Formula, Space group, Theory, Average volume per atom [A^3/atom], expt.
cubic nickel digermanide, Fm-3m, r2SCAN, 15.3, -
NbMnSi, P-62m, r2SCAN, 14.4, volume = 14.07 Å³/atom (diffraction)
rhombohedral Ir3S8, R-3, r2SCAN+rVV10, 16.5, -
monoclinic NScZr4, C2/c, r2SCAN, 20.4, -
orthorhombic As3Ge3Rb, Pnma, r2SCAN+rVV10, 26.1, -
orthorhombic AgCaLi2, Pnna, r2SCAN, 22.8, -
Zr4BN3, Pm-3m, r2SCAN, 12.6, -
orthorhombic nickel(II) tellurite, Pnma, HSE06, 11.7, -
rhombohedral CaHgO2, R-3m, HSE06, 17.5, -
orthorhombic HO2Tl, Pmn21, r2SCAN, 11.3, -
Rb5As2Br2, C2/m, r2SCAN+rVV10, 37.8, -
NdSmS3, Pnma, HSE06, 23.2, -
monoclinic AgCu16Hg8S8Si7Te24, Cm, r2SCAN+rVV10, 25.4, -
Na4BaGe2Si10B2O30, P-1, r2SCAN, 11.8, -
rhombohedral Fe4GeMn2Si, R-3m, r2SCAN, 11.7, -
cubic BiO6Sr2Y, Pn-3, r2SCANh, 14.9, -